PET-OMat-S (machine-learned potential) run on Sc2Cu (I4/mmm) finished: energy of formation = -0.15 eV/atom
PET-MAD-S 1.6 (machine-learned potential) run on Sn4Si9C (Cm) finished: energy of formation = 0.27 eV/atom
MACE-MPA-0 (machine-learned potential) run on Al5N2PAs2 (R3m), R3m site ordering, fraction of unlike pairs = 10% finished: energy of formation = -0.58 eV/atom
AM05 run on Ca4Sn3O10 (I4/mmm) (remark: doubtful: it includes the strain energy of another functional's geometry) finished: energy of formation = -2.18 eV/atom
TM run on ZrNb6C2N5 (Imm2) finished: energy of formation = -1.09 eV/atom
SevenNet-l3i5 (machine-learned potential) run on niobium diselenide (C2/m) (remark: doubtful: it includes the strain energy of another functional's geometry) finished: energy of formation = -0.80 eV/atom
PET-OMAD-S (machine-learned potential) run on Al3B3P4As2 (P3m1) finished: energy of formation = -0.15 eV/atom
RPA@PBEsol run on Mn2NiAl2B2 (Cmmm) (remark: doubtful: it includes the strain energy of another functional's geometry) finished: energy of formation = -0.47 eV/atom
PET-OMAD-S (machine-learned potential) run on PtSbSe (Pmn21) finished: energy of formation = -0.41 eV/atom
DFT-PBEsol run on La2NiAs (Pnma) finished: energy of formation = -0.91 eV/atom
DFT-r2SCAN run on molybdenum disilicide (Cmcm) finished: energy of formation = -0.18 eV/atom; vs measured: MoSi2 (I4/mmm): formation enthalpy -131 kJ/mol (298 K, thermochemical tables)
DFT-r2SCAN run on Cs3VTe4 (I-43m) finished: energy of formation = -0.95 eV/atom
DFT-r2SCAN run on Mn3TeO8 (P2) finished: energy of formation = -1.76 eV/atom
rev-vdW-DF2 run on ZrPt2Se4Te2 (Cm) finished: energy of formation = -0.61 eV/atom
vdW-DF2 run on SrPdNiAl5 (Imm2) (remark: doubtful: it includes the strain energy of another functional's geometry) finished: energy of formation = -0.58 eV/atom
PET-OMat-S (machine-learned potential) run on Ru5Si3 (Cmmm) finished: energy of formation = -0.33 eV/atom
TPSS run on eta-TiNi3 (P63/mmc) (remark: doubtful: it includes the strain energy of another functional's geometry) finished: energy of formation = -0.49 eV/atom; vs measured: formation enthalpy -140.3 kJ/mol
DFT (LDA) run on Co3Pt5 (P4/mmm) finished: energy of formation = -0.07 eV/atom
DFT-r2SCAN run on CoCu7 (P-6m2) finished: energy of formation = 0.29 eV/atom
rVV10 run on Ti2MoSeTe5 (Cm) finished: energy of formation = -0.44 eV/atom
GAM run on Sc2InO (R-3m) finished: energy of formation = -1.36 eV/atom
WC run on SnSiGe2 (Amm2) finished: energy of formation = 0.06 eV/atom
DFT-HSE06 run on Al2CS (R-3m) (remark: doubtful: it includes the strain energy of another functional's geometry) finished: energy of formation = -0.47 eV/atom
DFT-PBEsol run on CSe2 (Pnma) (remark: doubtful: it includes the strain energy of another functional's geometry) finished: energy of formation = 0.83 eV/atom
DFT-PBEsol run on D0a Cu3Ti finished: energy of formation = -0.11 eV/atom
r2SCAN+rVV10 run on Fe7Pb7F34 (C2/m) (remark: not the ground state) finished: energy of formation = -2.63 eV/atom
PET-OMAD-S (machine-learned potential) run on SnSe3 (P4/nmm) (remark: doubtful: it relaxed to a cell whose proportions differ from the given one's by over 8%) finished: energy of formation = -0.14 eV/atom
DFT-r2SCAN run on Pb3CdSe2Te2 (R-3m) finished: energy of formation = -0.56 eV/atom
MACE-MPA-0 (machine-learned potential) run on In3Ga2P5 (I-4m2) finished: energy of formation = -0.29 eV/atom
vdW-DF-C09 run on CrFCl2 (Immm) finished: energy of formation = -1.94 eV/atom
DFT-r2SCAN run on SnGe3Si6 (Imm2) finished: energy of formation = 0.06 eV/atom
PET-MAD-S 1.6 (machine-learned potential) run on rutile-type PdF2 (P42/mnm), started as rutile finished: energy of formation = -1.25 eV/atom; vs measured: formation enthalpy -495 kJ/mol (at 298 K, by solution calorimetry)